First-principles data

r2SCAN, corrected for spin-orbit coupling run on FeB-type YPt in Pnma, #62 finished: E_f = -1.32 eV per atom; vs experimental value: formation enthalpy = -208 kJ/mol (powder, direct synthesis calorimetry at 1473 K)
PBEsol run on Ba3P3O10Cl in Pca2_1, #29 finished: E_f = -2.79 eV per atom